DFT results

Compound, Symmetry, Case, Method, Remark, Result, measured
tetragonal Mg4Sc5Al, P4/mmm, "neutral Sc-on-Al antisite (ScAl), 40-atom supercell, elemental reference states", PBEsol, -, defect formation enthalpy ΔHf 1.39 eV, -
CdHgS2, Pna21, "(100) surface, 7.2 Å film", LDA, -, valence band maximum below the vacuum level 6.01 eV, -
Mg5Y, R32, "neutral C interstitial, 24-atom cell, Mg-rich", HSE06, doubtful: it includes the strain energy of another functional's geometry, defect formation enthalpy ΔHf 0.68 eV, -
trigonal Pd2CuIn(11-20) surface, P3m1, film thickness 8.7 Å, r2SCAN, -, average nearest-neighbor distance ⟨dNN⟩ 2.517 Å; film thickness (nucleus to nucleus) 9.412 Å; shortest nearest-neighbor distance 2.347 Å, -
monoclinic Sr2BiSbO4BrCl, Pm, -, MACE-MPA-0 (machine-learned potential), -, E_f -2.17 eV atom⁻¹, -
Ba2Pb, Pnma, "(001) surface, 21.2 Å film", SG4, doubtful: it includes the strain energy of another functional's geometry, surface energy 0.71 J/m2, -
L10 AuCu, P4/mmm, "Mn substituting for Cu, 1 in 16", LDA+SOC, -, D(E) averaged from about 0.4 eV below to about 0.4 eV above EF 0.322 states/eV per atom; total spin magnetic moment of the cell 4.197 μ_B; max. atomic spin moment ms 3.694 μ_B; largest magnitude of the atomic orbital moment μL 0.008 μ_B, -
K2NiF4-type Ca2GeO4, I4/mmm, -, HSE06, -, cell parameter a 3.734 Å; cell parameter along the c axis 11.72 Å; ρ_calc 4.407 g/cm3; average nearest-neighbor distance ⟨dNN⟩ 1.986 Å; average distance from Ge to its 6 nearest neighbors 1.873 Å, "a = 3.7, c = 11.88 Å (K2NiF4 type, 298 K, X-ray powder diffraction), density = 4.42 g/cm³ (K2NiF4 type, 298 K, X-ray density, X-ray powder diffraction)"
orthorhombic Ni2SnSb(100) surface, Pbcm, film thickness 7.9 Å, HSE06, -, calculated energy gap 0.00 eV, -
monoclinic MnAu2Ag6(100) surface, C2/m, film thickness 11.7 Å, PET-OMat-S (machine-learned potential), -, surface energy 0.90 J/m2, -
Mn4CuS8, F-43m, "(001) surface, 13.8 Å film", r2SCAN, not the ground state, work function Φ 5.50 eV, -
orthorhombic TaV2Ge6(001) surface, C222, film thickness 6.6 Å, PBEsol, -, magnetic moment per atom 0.30 Bohr magnetons per atom, -
Mg2Sn3O8, C2/m, -, HSE06, -, average volume per atom 12.4 Å3/atom, -
orthorhombic WSSe, Pmma, "neutral Se interstitial (Se_i), cell size N_atoms = 24", HSE06+D3(BJ), "doubtful: the cells may differ in a second way, such as a distortion that only some of them made, so their differences needn't come from the stated change", calculated largest energy gap near the Fermi level 1.179 eV; calculated energy of the lowest unoccupied state relative to the highest occupied state 1.179 eV, "WSSe (P3m1): optical gap = 1.84 eV (film, 1 layer, photoluminescence band centre)"
cubic TiNb2Mo, Fm-3m, "W-on-Nb substitution (WNb), substituted fraction x = 1/32", optB88-vdW, doubtful: it includes the strain energy of another functional's geometry, substitution energy -0.01 eV, -
TaFeB, P-62m, "(10-10) surface, 5.1 Å film", PBEsol, -, surface energy 4.11 J/m2, -